First-principles data

Pt2SiS6 (P-31m, trigonal) (temperature: 300) was studied in r2SCAN+rVV10, where its lattice thermal conductivity in its best direction at 300 K by the Boltzmann equation in r2SCAN equals 58.99 W/(m K), its mean lattice thermal conductivity with one isotope of each element at 300 K by the Boltzmann equation in r2SCAN equals 41.11 W/(m K), its share of the heat-carrying phonons' scattering that is by four-phonon collisions at 300 K by the Boltzmann equation in r2SCAN equals 2.8 %, its free path beyond which half of the heat is carried at 300 K by the Boltzmann equation in r2SCAN equals 154.6 nm, its lattice thermal conductivity along a at 300 K by the Boltzmann equation in r2SCAN equals 58.99 W/(m K) and its lattice thermal conductivity along b at 300 K by the Boltzmann equation in r2SCAN equals 58.99 W/(m K).
Within DFT-r2SCAN, delafossite copper(I) aluminate (R-3m, rhombohedral) (temperature: 300, grain: 20) is found to have a lattice thermal conductivity in its best direction at 300 K by the Boltzmann equation in r2SCAN of 73.94 W/(m K), a mean lattice thermal conductivity with one isotope of each element at 300 K by the Boltzmann equation in r2SCAN of 63.01 W/(m K), a share of the heat-carrying phonons' scattering that is by four-phonon collisions at 300 K by the Boltzmann equation in r2SCAN of 10.0 %, a free path beyond which half of the heat is carried at 300 K by the Boltzmann equation in r2SCAN of 83.6 nm, a lattice thermal conductivity along a at 300 K by the Boltzmann equation in r2SCAN of 56.17 W/(m K) and a lattice thermal conductivity along b at 300 K by the Boltzmann equation in r2SCAN of 56.17 W/(m K). In the lab, it shows a thermal conductivity of 3.5 W/(m K) (delafossite, 298 K, bulk material).
Within r2SCAN+rVV10, Ba2CaBi2 (Cmc21) (temperature: 300) is found to have a lattice thermal conductivity in its best direction at 300 K by the Boltzmann equation in r2SCAN of 1.28 W/(m K), a mean lattice thermal conductivity with one isotope of each element at 300 K by the Boltzmann equation in r2SCAN of 1.06 W/(m K), a share of the heat-carrying phonons' scattering that is by four-phonon collisions at 300 K by the Boltzmann equation in r2SCAN of 8.0 %, a free path beyond which half of the heat is carried at 300 K by the Boltzmann equation in r2SCAN of 20.2 nm, a lattice thermal conductivity along a at 300 K by the Boltzmann equation in r2SCAN of 1.28 W/(m K) and a lattice thermal conductivity along b at 300 K by the Boltzmann equation in r2SCAN of 0.89 W/(m K).
Within DFT-r2SCAN, ZnWN2 (P3m1, trigonal) (temperature: 300) (remark: without scattering by electrons) is found to have a lattice thermal conductivity in its best direction at 300 K by the Boltzmann equation in r2SCAN of 28.51 W/(m K), a mean lattice thermal conductivity with one isotope of each element at 300 K by the Boltzmann equation in r2SCAN of 23.06 W/(m K), a lattice thermal conductivity along a at 300 K by the Boltzmann equation in r2SCAN of 28.51 W/(m K), a lattice thermal conductivity along b at 300 K by the Boltzmann equation in r2SCAN of 28.51 W/(m K) and a lattice thermal conductivity along c at 300 K by the Boltzmann equation in r2SCAN of 9.28 W/(m K).
SrCaYInTe4 (P2/m) (temperature: 300) was studied in DFT-r2SCAN, where its lattice thermal conductivity in its best direction at 300 K by the Boltzmann equation in r2SCAN equals 2.04 W/(m K), its mean lattice thermal conductivity with one isotope of each element at 300 K by the Boltzmann equation in r2SCAN equals 1.87 W/(m K), its share of the heat-carrying phonons' scattering that is by four-phonon collisions in r2SCAN at 300 K equals 18 %, its free path beyond which half of the heat is carried at 300 K by the Boltzmann equation in r2SCAN equals 16.3 nm, its lattice thermal conductivity along a at 300 K by the Boltzmann equation in r2SCAN equals 1.87 W/(m K) and its lattice thermal conductivity along b at 300 K by the Boltzmann equation in r2SCAN equals 2.04 W/(m K).
Within DFT-r2SCAN, La2Hf2O5S2 (I4/mmm, tetragonal) (temperature: 300) is found to have a lattice thermal conductivity in its best direction at 300 K by the Boltzmann equation in r2SCAN of 11.91 W/(m K), a mean lattice thermal conductivity with one isotope of each element at 300 K by the Boltzmann equation in r2SCAN of 9.54 W/(m K), a share of the heat-carrying phonons' scattering that is by four-phonon collisions at 300 K by the Boltzmann equation in r2SCAN of 5.0 %, a free path beyond which half of the heat is carried at 300 K by the Boltzmann equation in r2SCAN of 65.7 nm, a lattice thermal conductivity along a at 300 K by the Boltzmann equation in r2SCAN of 11.91 W/(m K) and a lattice thermal conductivity along b at 300 K by the Boltzmann equation in r2SCAN of 11.91 W/(m K).
Within DFT-r2SCAN, Y3ONS2 (C2/m, monoclinic) is found to have a lattice thermal conductivity in its best direction at 300 K by the Boltzmann equation in r2SCAN of 11.07 W/(m K).
Cu2SiO3 (Cmc2_1, orthorhombic) was studied in DFT-r2SCAN, where its lattice thermal conductivity in its best direction at 300 K by the Boltzmann equation in r2SCAN equals 4.68 W/(m K).
Within DFT-r2SCAN, Ba3Pd2S (Cmmm) (temperature: 300) (remark: without scattering by electrons; metallic, and in good metals electrons carry most of the heat; the lattice part leaves out scattering by electrons, so may be too high) is found to have a lattice thermal conductivity in its best direction at 300 K by the Boltzmann equation in r2SCAN of 1.13 W/(m K), a mean lattice thermal conductivity with one isotope of each element at 300 K by the Boltzmann equation in r2SCAN of 0.94 W/(m K), a lattice thermal conductivity along a at 300 K by the Boltzmann equation in r2SCAN of 1.09 W/(m K), a lattice thermal conductivity along b at 300 K by the Boltzmann equation in r2SCAN of 0.56 W/(m K) and a lattice thermal conductivity along c at 300 K by the Boltzmann equation in r2SCAN of 1.13 W/(m K).
Within r2SCAN+rVV10, chalcopyrite AgGaSe2 (I-42d) (temperature: 300) is found to have a lattice thermal conductivity in its best direction at 300 K by the Boltzmann equation in r2SCAN of 0.71 W/(m K), a mean lattice thermal conductivity with one isotope of each element at 300 K by the Boltzmann equation in r2SCAN of 0.69 W/(m K), a share of the heat-carrying phonons' scattering that is by four-phonon collisions at 300 K by the Boltzmann equation in r2SCAN of 35.0 %, a free path beyond which half of the heat is carried at 300 K by the Boltzmann equation in r2SCAN of 4.2 nm, a lattice thermal conductivity along a at 300 K by the Boltzmann equation in r2SCAN of 0.71 W/(m K) and a lattice thermal conductivity along b at 300 K by the Boltzmann equation in r2SCAN of 0.71 W/(m K). As measured, it has a thermal conductivity of 1.1 W/(m K) (single crystal, in the basal plane).
LuZnAlC2 (P3m1, trigonal) (temperature: 300) was studied in DFT-r2SCAN, where its lattice thermal conductivity in its best direction at 300 K by the Boltzmann equation in r2SCAN equals 16.34 W/(m K), its mean lattice thermal conductivity with one isotope of each element at 300 K by the Boltzmann equation in r2SCAN equals 15.78 W/(m K), its share of the heat-carrying phonons' scattering that is by four-phonon collisions at 300 K by the Boltzmann equation in r2SCAN equals 4.5 %, its free path beyond which half of the heat is carried at 300 K by the Boltzmann equation in r2SCAN equals 102.9 nm, its lattice thermal conductivity along a at 300 K by the Boltzmann equation in r2SCAN equals 16.34 W/(m K) and its lattice thermal conductivity along b at 300 K by the Boltzmann equation in r2SCAN equals 16.34 W/(m K).
CsRbBiSb (P2_12_12_1, orthorhombic) (temperature: 300) was studied in r2SCAN+rVV10, where its lattice thermal conductivity in its best direction at 300 K by the Boltzmann equation in r2SCAN equals 0.37 W/(m K), its mean lattice thermal conductivity with one isotope of each element at 300 K by the Boltzmann equation in r2SCAN equals 0.27 W/(m K), its share of the heat-carrying phonons' scattering that is by four-phonon collisions at 300 K by the Boltzmann equation in r2SCAN equals 13.0 %, its free path beyond which half of the heat is carried at 300 K by the Boltzmann equation in r2SCAN equals 9.4 nm, its lattice thermal conductivity along a at 300 K by the Boltzmann equation in r2SCAN equals 0.21 W/(m K) and its lattice thermal conductivity along b at 300 K by the Boltzmann equation in r2SCAN equals 0.37 W/(m K).
InSe (Pnnm) (temperature: 300) was studied in r2SCAN+rVV10, where its lattice thermal conductivity in its best direction at 300 K by the Boltzmann equation in r2SCAN equals 4.65 W/(m K), its mean lattice thermal conductivity with one isotope of each element at 300 K by the Boltzmann equation in r2SCAN equals 3.78 W/(m K), its share of the heat-carrying phonons' scattering that is by four-phonon collisions at 300 K by the Boltzmann equation in r2SCAN equals 9.5 %, its free path beyond which half of the heat is carried at 300 K by the Boltzmann equation in r2SCAN equals 43.5 nm, its lattice thermal conductivity along a at 300 K by the Boltzmann equation in r2SCAN equals 2.37 W/(m K) and its lattice thermal conductivity along b at 300 K by the Boltzmann equation in r2SCAN equals 4.19 W/(m K). As measured, InSe (R3m) has a thermal conductivity of 8.5 W/(m K) (in the basal plane, 295 K, beam-offset time-domain thermoreflectance).
Al4O3(AsO4)2 (P-1, triclinic) (temperature: 300) was studied in r2SCAN+D4, where its lattice thermal conductivity in its best direction at 300 K by the Boltzmann equation in r2SCAN equals 7.91 W/(m K), its mean lattice thermal conductivity with one isotope of each element at 300 K by the Boltzmann equation in r2SCAN equals 5.72 W/(m K), its share of the heat-carrying phonons' scattering that is by four-phonon collisions at 300 K by the Boltzmann equation in r2SCAN equals 14.0 %, its free path beyond which half of the heat is carried at 300 K by the Boltzmann equation in r2SCAN equals 15.2 nm, its lattice thermal conductivity along a at 300 K by the Boltzmann equation in r2SCAN equals 7.09 W/(m K) and its lattice thermal conductivity along b at 300 K by the Boltzmann equation in r2SCAN equals 6.92 W/(m K).
LaBi3Ge3Se3S9 (R3c) (temperature: 300) was studied in DFT-r2SCAN, where its lattice thermal conductivity in its best direction at 300 K by the Boltzmann equation in r2SCAN equals 0.45 W/(m K), its mean lattice thermal conductivity with one isotope of each element at 300 K by the Boltzmann equation in r2SCAN equals 0.44 W/(m K), its share of the heat-carrying phonons' scattering that is by four-phonon collisions at 300 K by the Boltzmann equation in r2SCAN equals 14.1 %, its free path beyond which half of the heat is carried at 300 K by the Boltzmann equation in r2SCAN equals 24.4 nm, its lattice thermal conductivity along a at 300 K by the Boltzmann equation in r2SCAN equals 0.45 W/(m K) and its lattice thermal conductivity along b at 300 K by the Boltzmann equation in r2SCAN equals 0.45 W/(m K).
Within DFT-r2SCAN, KLiSi2 (I4_1/acd, tetragonal) (temperature: 300) is found to have a lattice thermal conductivity in its best direction at 300 K by the Boltzmann equation in r2SCAN of 1.24 W/(m K), a mean lattice thermal conductivity with one isotope of each element at 300 K by the Boltzmann equation in r2SCAN of 1.12 W/(m K), a share of the heat-carrying phonons' scattering that is by four-phonon collisions at 300 K by the Boltzmann equation in r2SCAN of 12.0 %, a free path beyond which half of the heat is carried at 300 K by the Boltzmann equation in r2SCAN of 18.3 nm, a lattice thermal conductivity along a at 300 K by the Boltzmann equation in r2SCAN of 1.24 W/(m K) and a lattice thermal conductivity along b at 300 K by the Boltzmann equation in r2SCAN of 1.24 W/(m K).